We ran LDA on NbNi4P2 in P4_2/mnm, no. 136 (remark: doubtful: it includes the strain energy of another functional's geometry) and found that its energy of formation is -0.73 eV/atom. When ordered Ta0.5Nb0.5W2 in P-3m1, no. 164 is calculated with PET-MAD-S 1.6 (machine-learned potential), the energy of formation is -0.06 eV/atom. We ran r2SCAN on AuGa in P6_3/mmc, no. 194 and found that its energy of formation is -0.19 eV/atom. When Ca3ZnCd3 in Imm2, no. 44 is calculated with r2SCAN, the energy of formation is -0.32 eV/atom. We ran MACE-MPA-0 (machine-learned potential) on Mo3WReS9Te in Cm (remark: doubtful: it includes the strain energy of another functional's geometry) and found that its energy of formation is -0.69 eV/atom. We ran PBEsol on ordered Ca2Au3InAl0.5Ga3.5 in I-42m, no. 121 and found that its energy of formation is -0.55 eV/atom. We ran vdW-DF3-opt2 on Y5ScIn2N2 in I4/mmm (remark: doubtful: it includes the strain energy of another functional's geometry) and found that its energy of formation is -1.15 eV/atom. We ran MACE-MPA-0 (machine-learned potential) on NaMg2AlSe2S2 in Fmm2, no. 42 and found that its energy of formation is -1.21 eV/atom. When ordered Ba1.5Sr0.5Si3 in Amm2, no. 38 is calculated with LDA (remark: doubtful: it includes the strain energy of another functional's geometry), the energy of formation is -0.53 eV/atom. When In3Al2N2P3 in Imm2 is calculated with r2SCAN, the energy of formation is -0.37 eV/atom. When Fe3Pt2Pd in P4/mmm, no. 123 is calculated with HSE06 (remark: doubtful: it includes the strain energy of another functional's geometry), the energy of formation is -0.44 eV/atom. When ordered Ga0.5Al0.5Sb in C222, no. 21 is calculated with HSE06, the energy of formation is 0.03 eV/atom. We ran r2SCAN+D3(BJ) on ordered Hf0.5Zr0.5S1.25Te0.75 in Pm, no. 6 and found that its energy of formation is -1.55 eV/atom. When NaLiTe in Pnma, no. 62 is calculated with MACE-MPA-0 (machine-learned potential), the energy of formation is -1.02 eV/atom. We ran HSE06 on Sr2P in Fd-3m (remark: doubtful: it includes the strain energy of another functional's geometry) and found that its energy of formation is -0.97 eV/atom. We ran MACE-MPA-0 (machine-learned potential) on rutile GeO2 and found that its energy of formation is -1.78 eV/atom. When GeO2 (P42/mnm) is measured, the formation enthalpy is -580.1 kJ/mol (298.15 K). When MgCd3Zn2Te2Se4 in Cm, no. 8 is calculated with r2SCAN, the energy of formation is -0.78 eV/atom. When a two-dimensional (2D) nanosheet of NbW2MoS8 in Pm, no. 6 (1L) is calculated with PET-OMat-S (machine-learned potential) (remark: doubtful: it includes the strain energy of another functional's geometry), the energy of formation is -0.90 eV/atom. We ran r2SCAN on a sheet of ZrMoTe4 in Cm (1 layer) (remark: doubtful: it includes the strain energy of another functional's geometry) and found that its energy of formation is -0.51 eV/atom. When Cr12Pd3Rh in Fm-3, no. 202 is calculated with revTPSS (remark: doubtful: it includes the strain energy of another functional's geometry), the energy of formation is 0.23 eV/atom. When Sb3Te2 in R-3m, no. 166 is calculated with PBEsol, the energy of formation is -0.05 eV/atom. When ScTa8 in I4/mmm, no. 139 is calculated with HSE06, the energy of formation is 0.11 eV/atom. When chalcopyrite AgAlSe2 is calculated with HSE06, the energy of formation is -0.78 eV/atom. We ran r2SCAN on TlZnCl3 in C2/m, no. 12 and found that its energy of formation is -1.32 eV/atom. We ran AM05 on KLi2Sb in Pmmn, no. 59 and found that its energy of formation is -0.53 eV/atom. When Zr2Co3Al in P63/mmc is calculated with r2SCAN+rVV10, the energy of formation is -0.35 eV/atom. When Y3LuSi4 in Cm, no. 8 is calculated with r2SCAN, the energy of formation is -0.90 eV/atom. We ran r2SCAN on In5NAsPSb2 in Pm, no. 6 (remark: doubtful: it includes the strain energy of another functional's geometry) and found that its energy of formation is -0.06 eV/atom. We ran HSE06 on ordered In0.6Ga0.4P0.2As0.8 in Cm, no. 8 and found that its energy of formation is -0.39 eV/atom. We ran HSE06 on Pb6STe4Se in Cm, no. 8 and found that its energy of formation is -0.49 eV/atom. We ran LDA on Fe2Pd3Pt3 in Fmmm, no. 69 (remark: not the ground state) and found that its energy of formation is -0.10 eV/atom. We ran PET-MAD-S 1.6 (machine-learned potential) on Y4InSe3 in I4/mmm, no. 139 and found that its energy of formation is -1.67 eV/atom.